Formula & Space group & System & Method & Remark & Result & expt. \\
\hline
TiGe & #194 & - & DFT (PBEsol) & - & average volume per atom 17.0 Å³/atom & - \\
SrNiCuGa & #160 & - & DFT (PBEsol) & - & N(E) within ~0.2 eV of E_F 0.533 states/eV per atom; ⟨v_F⟩ 5.532 10⁵ m/s; G_VRH 30.41 GPa; polycrystalline Young's modulus (Hill) 79.17 GPa; C11 159.1 GPa; C12 64.04 GPa & - \\
Cd₂MgS₂Te & #156 & - & PET-OMat-S (machine-learned potential) & - & average volume per atom 28.4 Å³/atom & - \\
ordered Mg₀.₂₅Hg₀.₇₅S₀.₅Te₀.₅ & #6 & (001) in-plane biaxial strain of +1.6%, no out-of-plane cell relaxation & MN15 & - & calculated VBM–CBM gap 1.45 eV & - \\
2H-WSe₂ & - & - & evGW@r²SCAN & - & calculated minimum direct band gap 2.092 eV & smallest direct gap = 1.62 eV (spectroscopic ellipsometry) \\
BeCdO₂ & #122 & at 12 GPa & DFT (PBEsol) & without LO-TO splitting & highest optical phonon frequency at Γ 799 cm-1 & - \\
ordered BeSn₀.₅Ge₀.₅As₂ & #82 & +2% isotropic strain within the (001) plane & r2SCAN meta-GGA & without LO-TO splitting & highest optical phonon frequency at Γ 519 cm-1 & - \\
Hf₂CoCuGe₂ & #156 & - & DFT-LDA & - & E_form -0.69 eV per atom & - \\
BeMgSn₂As₄ & #121 & - & HSE06 hybrid DFT & - & E_form -0.31 eV per atom & - \\
SrMg₂Ti₂O₇ & #44 & uniaxially strained by -3% along [100], zero transverse strain & DFT (PBEsol) & - & E_strain 10.18 meV atom⁻¹; uniaxial stress (+ tensile, − compressive) -10.22 GPa & - \\
AgCu₂SbTe₄ & #121 & - & r2SCAN meta-GGA & - & ρ 6.091 g/cm^3; average nearest-neighbor distance ⟨d_NN⟩ 2.625 Å; length of lattice vector a 6.220 Å; c 12.22 Å; mean Sb-site bond distance (CN = 4) 2.819 Å & - \\
Ca₂AuGa & #225 & - & PET-OMat-S (machine-learned potential) & - & E_form -0.58 eV per atom & - \\